Calculations on substitutional Pb on the In site (site 2 of 2) in InGaAlN<sub>3</sub> (Cm) (1 out of 6) with DFT-LDA yield a net spin magnetic moment per cell of 0.926 μ_B and a max. atomic spin moment m<sub>s</sub> of 0.236 μ_B.

Calculations on a (110) slab of mercury telluride (F-43m) (9.4-Å-thick slab) with Stillinger-Weber (force field) yield an E<sub>surf</sub> of 0.42 J/m^2.

With r2SCAN+SOC, we obtain for a (001) slab of scheelite-type lead tungstate (I4<sub>1</sub>/a) (12.3-Å-thick slab) an E<sub>vac</sub> − E<sub>CBM</sub> of 4.23 eV.

Calculations on Co substituting for Fe (next to 8 Fe and 4 Mn) in MnFe2Ni2 (I4mm) (10% Co) with DFT (PBE) yield a spin polarization around the Fermi energy of 0.16 %, a net spin magnetic moment per cell of 17.25 μ_B and a max. atomic spin moment m<sub>s</sub> of 2.368 μ_B.

With DFT (PBE), we obtain for a (0001) slab of potassium phosphide (P6<sub>3</sub>/mmc) (10.1-Å-thick slab) a mean nearest-neighbour (NN) spacing of 3.360 Å, a geometric slab thickness excluding atomic radii of 8.556 Å and a minimum nearest-neighbour distance of 3.300 Å.

Calculations on a (110) slab of zinc-blende indium phosphide (8.4-Å-thick slab) with DFT (PBE) yield an E<sub>vac</sub> − E<sub>CBM</sub> of 4.03 eV. As measured, it has an electron affinity of 4.4 eV ((110) face, derived from the photoelectric threshold).

Calculations on LaAlSe<sub>3</sub> (R3c) with SevenNet-0 (machine-learned potential) yield a volume of 31.8 Å³ per atom.

Calculations on a neutral Mg-on-Al antisite in MgCdAl4O8 (F-43m) (28-atom cell, from the pure elements) with MACE-MPA-0 (machine-learned potential) yield a formation energy E<sub>f</sub> of 1.78 eV.

With PET-OMat-S (machine-learned potential), we obtain for a (11-20) slab of IGZO (R3m) (5.0-Å-thick slab) an E<sub>surf</sub> of 1.08 J/m^2.

With DFT-LDA, we obtain for a neutral S vacancy (next to 1 Ti and 2 Zr) in ZrTiS4 (P21/m) (24-atom cell, from the pure elements) (remark: doubtful: it includes the strain energy of another functional's geometry) a formation energy E<sub>f</sub> of 2.78 eV.

With DFT (PBEsol), we obtain for a (11-20) slab of In<sub>2</sub>GaAs<sub>3</sub> (P3m1) (8.4-Å-thick slab) an ionization potential of 4.95 eV.

Calculations on a freestanding sheet of Hf<sub>3</sub>S<sub>2</sub>Se<sub>2</sub>Te<sub>2</sub> (C2/m) (2-layer-thick film) with vdW-DF2 yield a work function Φ of 5.05 eV.

With DFT-LDA, we obtain for a neutral Al-site vacancy in GaAlO<sub>3</sub> (R32) (40-atom supercell) a net spin magnetic moment per cell of 3 μ_B and a max. atomic spin moment m<sub>s</sub> of 0.492 μ_B.

Calculations on substitutional P on the O site (next to 3 Mg and 3 Zn) in ordered Mg<sub>0.5</sub>Zn<sub>0.5</sub>O (R-3m) (1 out of 16) with DFT (PBE) yield a substitution energy of 6.71 eV.

Calculations on a freestanding sheet of Sb<sub>2</sub>SeTe<sub>2</sub> (R3m) (2-layer-thick film) with r2SCAN+D3(BJ) yield a calculated electronic band gap of 0.49 eV. In experiments on bulk Sb2SeTe2 (R-3m), the band gap is 0.34 eV (296 K, optical transmission).

Calculations on a (110) slab of ordered Sn<sub>0.5</sub>Ge<sub>0.5</sub> (F-43m) (hydrogen-terminated film, 4.3 Å thick) with DFT (PBEsol) yield a surface energy referenced to the bulk and molecular H<sub>2</sub> of 0.397 J/m^2.

Calculations on a (11-20) slab of palladium(II) selenide (P6<sub>3</sub>/mmc) (7.6-Å-thick slab) with DFT-LDA yield a density of electronic states g(E) within roughly 0.4 eV on either side of the Fermi level of 0.583 states/eV per atom.

With r2SCAN meta-GGA, we obtain for substitutional Cd on the Ga site (site 1 of 2) in ζ′-Ag<sub>2</sub>Ga (1 out of 9) a cell length a of 7.802 Å, a unit-cell parameter c of 2.888 Å, an average bond length at the dopant site (11 nearest neighbors) of 2.884 Å and a relative change in volume per atom of 0.891 %.

Calculations on a (100) slab of CuAs<sub>2</sub> (Pnnm) (9.5-Å-thick slab) with DFT (PBE) yield a mean nearest-neighbour (NN) spacing of 2.395 Å, a geometric slab thickness excluding atomic radii of 8.480 Å and a minimum nearest-neighbour distance of 2.333 Å.

Calculations on TiBrCl3 (P1) with DFT-LDA (remark: doubtful: it includes the strain energy of another functional's geometry) yield a heat of formation of -1.71 eV atom⁻¹.

With DFT (PBEsol), we obtain for a neutral Se vacancy in a sheet of PtSSe (36-atom cell, from the pure elements) a formation energy E<sub>f</sub> of 1.82 eV.

Calculations on a (10-10) slab of greenockite (cadmium sulfide) (18.2-Å-thick slab) with PBE+D3 (remark: doubtful: it includes the strain energy of another functional's geometry) yield an E<sub>surf</sub> of 0.50 J/m^2.

With DFT (PBE), we obtain for a (001) slab of tetragonal molybdenum disilicide (11.7-Å-thick slab) a work function Φ of 4.45 eV. When MoSi2 (I4/mmm) is measured, the work function is 4.73 eV.

Calculations on a neutral Li interstitial in ordered PbZr<sub>0.5</sub>Ti<sub>0.5</sub>O<sub>3</sub> (P4mm) (30-atom simulation cell, with respect to the elemental phases) with PET-OMat-S (machine-learned potential) yield a formation energy E<sub>f</sub> of -0.51 eV.

Calculations on ordered Ta<sub>3</sub>Sn<sub>0.5</sub>Si<sub>0.5</sub> (Pm-3) with DFT-LDA yield a density of electronic states g(E) within roughly 0.4 eV on either side of the Fermi level of 0.999 states/eV per atom.

With DFT (PBEsol), we obtain for a (11-20) slab of ordered Hf<sub>0.5</sub>Zr<sub>0.5</sub>N (P-6m2) (6.3-Å-thick slab) an E<sub>surf</sub> of 2.78 J/m^2.

With revPBE+D3(BJ), we obtain for Li<sub>4</sub>Ag<sub>4</sub>SO<sub>3</sub> (Imm2) a harmonic average of the effective mass of holes over crystal directions of 1.533 m_e.

With DFT-LDA, we obtain for 2H-molybdenum ditelluride a heat of formation of -0.29 eV atom⁻¹. Experiment gives MoTe2 (P21/m) a formation enthalpy of -84 kJ/mol, or -0.2902 eV/atom (powder, 298.15 K, quoted from O'Hare and Hope).

With DFT (PBEsol), we obtain for ordered Ga<sub>1.5</sub>Al<sub>0.5</sub>NP (Cm) (remark: doubtful: the gap is so narrow that the bands may be inverted) a conduction-band effective mass of 0.13 m_e.

With DFT (PBEsol), we obtain for a neutral As self-interstitial in ordered AlAs<sub>0.25</sub>P<sub>0.75</sub> (P-43m) (32-atom supercell) a maximum host-atom displacement of 1.081 Å.

Calculations on a (001) slab of lithium gallate (I4<sub>1</sub>/amd) (8.5-Å-thick slab) with HSE06 hybrid DFT yield a calculated electronic band gap of 3.16 eV. In experiments on bulk LiGaO2 (Pna21), the band gap is 5.2 eV.

With DFT (PBE), we obtain for NbRu<sub>2</sub>Al (P4/mmm) a volume of 14.8 Å³ per atom. As measured, NbRu2Al (Fm-3m) has a volume of 14.43 Å³/atom (diffraction).